First-principles data

## Ba3BPO3 in P63/mmc, +1% biaxial strain in the (0001) plane
PBE results
calculated band gap: 1.56 eV

## CuSe (copper monoselenide) in P4/nmm
TPSS results
remark: doubtful: it includes the strain energy of another functional's geometry
formation energy per atom: -0.03 eV per atom
experiment: CuSe (P63/mmc): formation enthalpy -33.5 kJ/mol (powder, 298.15 K, EMF)

## Zn2ScAl3O8 in R-3m
PBEsol results
electron effective mass m*: 0.35 mₑ

## SrMn2O4 in C2/c
PBE results
volumetric mass density: 4.595 g/cm³
nearest-neighbor distance averaged over all atoms: 1.978 Å
unit-cell edge length a: 6.889 Å
b: 9.232 Å
lattice constant c: 6.868 Å
conventional unit cell angle β: 120.1 deg

## Ga3AlS6 in R3
PBEsol results
remark: doubtful
average ε$_∞$: 9.867
polarization-averaged long-wavelength refractive index: 3.141

## GaNbO$_4$ (gallium orthoniobate) in Cmmm, under biaxial strain of +1.5% in the (001) plane
GW (G₀W₀@PBE) results
calculated band gap: 2.72 eV

## Hf$_2$Mo$_3$N$_5$ in I4/mmm
MACE-MPA-0 (machine-learned potential) results
volume per atom: 11.1 Å3/atom

## ordered W$_{0.5}$Mo$_{0.5}$ in Cmmm, under biaxial strain of -1.5% in the (001) plane
PBEsol results
volume per atom: 15.3 Å3/atom

## RuNi$_3$Si$_8$ in C2/m
r2SCAN+rVV10 results
density of electronic states g(E) within roughly 0.4 eV on either side of the Fermi level: 0.190 states/eV per atom

## LiNbO2 in P63/mmc, +0.5% biaxial strain in the (0001) plane
MACE-MPA-0 (machine-learned potential) results
ΔE vs. the undeformed cell: 0.714 meV/atom
half-trace of the in-plane stress tensor (compression negative): 2.270 GPa

## ordered PbZr$_{0.5}$Ti$_{0.5}$O$_3$ in Pmm2
rev-vdW-DF2 results
remark: doubtful
hole effective mass m$_h$* harmonically averaged over directions: 0.530 mₑ

## W6C5 in C2/m, +1.5% uniaxial strain along [100], other dimensions held
LDA results
density of electronic states g(E) within roughly 0.4 eV on either side of the Fermi level: 0.347 states/eV per atom
σ (uniaxial, tension positive): 9.849 GPa

## LaFeSe3 in Pm-3m
PBE results
calculated band gap: 0.00 eV

## Co$_2$Li$_{11}$ in I$\bar{4}$3m
LAK results
remark: not the ground state
magnetic moment: 0.22 Bohr magnetons per atom

## Sn3Ge3As8 in R3, -1% uniaxial strain along [0001]
PBE results
unit-cell edge length a: 12.73 Å
lattice constant c: 7.775 Å
volumetric mass density: 5.357 g/cm³
nearest-neighbor distance averaged over all atoms: 2.544 Å
minimum first-shell distance around Ge: 2.487 Å
longest Ge bond length in the first coordination shell: 2.546 Å

## ordered Cs$_{1.5}$Rb$_{1.5}$OBr in Fmmm, under biaxial strain of +3% in the (001) plane
PBE results
ΔE vs. the undeformed cell: 6.759 meV/atom
half-trace of the in-plane stress tensor (compression negative): 0.929 GPa